Simulation summary

We ran DFT-PBEsol on YFe2 in Fd-3m (on the lattice of ZrFe2) and found that its computed energy gap is 0.00 eV.
Experimentally, unstrained CdF2 (Fm-3m) has a band gap of 8.0 eV (approximate value). When fluorite CdF2 in Fm-3m (-2% biaxial strain in the (111) plane) is calculated with DFT (LDA), the computed energy gap is 2.66 eV.
In the lab, HgTe (zincblende, F-43m) shows a band gap of 0.0 eV (298 K, zero-gap, direct). We ran DFT-HSE06 on wurtzite HgTe in P63mc and found that its computed energy gap is 0.00 eV.
When YInSc2Al2N6 in C2 is calculated with HSE03, the computed energy gap is 2.47 eV.
We ran revPBE on cubic Pd3Li in No. 221 (at the lattice parameters of Pd3Sn) and found that its computed energy gap is 0.00 eV.
As measured, MoSSe (P3m1) has an optical gap of 1.68 eV (film, 1 layer, photoluminescence). We ran r²SCAN+rVV10 on trigonal MoSSe in No. 156 and found that its computed energy gap is 0.40 eV.
We ran DFT-PBEsol on rhombohedral ordered Mg0.5Zn0.5GeO3 in No. 146 (uniaxial ε_[0001] = +1.6%, ε⊥ = 0) and found that its computed energy gap is 2.83 eV.
Experimentally, unstrained InGaO3 (β-Ga2O3 type, C2/m) has a band gap of 3.3 eV (approximate). When InGaO3 in R-3 (+1.6% biaxial strain in the (0001) plane) is calculated with PBE+D3(BJ), the computed energy gap is 1.46 eV.
In experiments on unstrained SiC (2H, P63mc), the band gap is 3.3 eV (indirect). We ran GFN1-xTB (tight binding) on 2H-SiC (uniaxial [11-20] strain of -1.5%) and found that its computed energy gap is 2.58 eV.
When cubic BiSi3 in No. 229 ((001) in-plane biaxial strain of +2%, no out-of-plane cell relaxation) is calculated with LDA (VWN), the computed energy gap is 0.00 eV.
As measured, unstrained GaAs (zincblende, F-43m) has a band gap of 1.42 eV (297 K, earlier measurement quoted from literature). When ZB GaAs (-2.4% equibiaxial strain in (001)) is calculated with GLLB-SC, the computed energy gap is 0.71 eV.
We ran LDA (VWN) on hexagonal TiP in No. 194 and found that its computed energy gap is 0.00 eV.
Measurements on unstrained CuBr (F-43m) find a band gap of 3.08 eV. We ran AM05 on hexagonal CuBr in No. 186 (at the lattice parameters of CuCl) and found that its computed energy gap is 1.44 eV.
Experiment gives YNbO4 (monoclinic fergusonite, C2/c) a band gap of 4.55 eV (powder, UV-vis diffuse reflectance). When tetragonal YNbO4 in No. 115 is calculated with GW (G0W0 from PBEsol), the computed energy gap is 2.97 eV.
We ran DFT-PBEsol on Cd2TiSnO6 in R3 (+2% biaxial strain in the (0001) plane, other dimensions held) and found that its computed energy gap is 1.93 eV.
We ran DFT-PBEsol on monoclinic VPtTe4 in No. 10 (+1.2% equibiaxial strain in (001)) and found that its computed energy gap is 0.00 eV.
We ran HSE06@PBE on orthorhombic K2TeOF4 in No. 63 (at p = 5 GPa) and found that its computed energy gap is 6.36 eV.
We ran rVV10 on rhombohedral MoRu11 in No. 155 (uniaxial [1-100] strain of +1%) and found that its computed energy gap is 0.00 eV.
When orthorhombic ordered Mg0.5Cd0.5Se0.25Te0.75 in No. 42 (+2.4% equibiaxial strain in (001)) is calculated with HSE06@PBE, the computed energy gap is 2.06 eV.
We ran PW91 on tetragonal Ni2PCl in No. 115 (+1.6% equibiaxial strain in (110)) and found that its computed energy gap is 0.00 eV.
We ran HSE06@PBE on MgCdZn4O6 in P2/m (-0.8% biaxial strain in the (001) plane) and found that its computed energy gap is 2.42 eV.
We ran DFT-r2SCAN on a sheet of WS2 and found that its computed energy gap is 1.89 eV.
In experiments on unstrained WB (β, orthorhombic Bf CrB-type, Cmcm), the band gap is 0 eV (metallic, no gap). We ran DFT-PBEsol on β-WB (uniaxial [001] strain of +1.5%) and found that its computed energy gap is 0.00 eV.
We ran DFT-PBE on rhombohedral AgAl7 in No. 166 and found that its computed energy gap is 0.00 eV.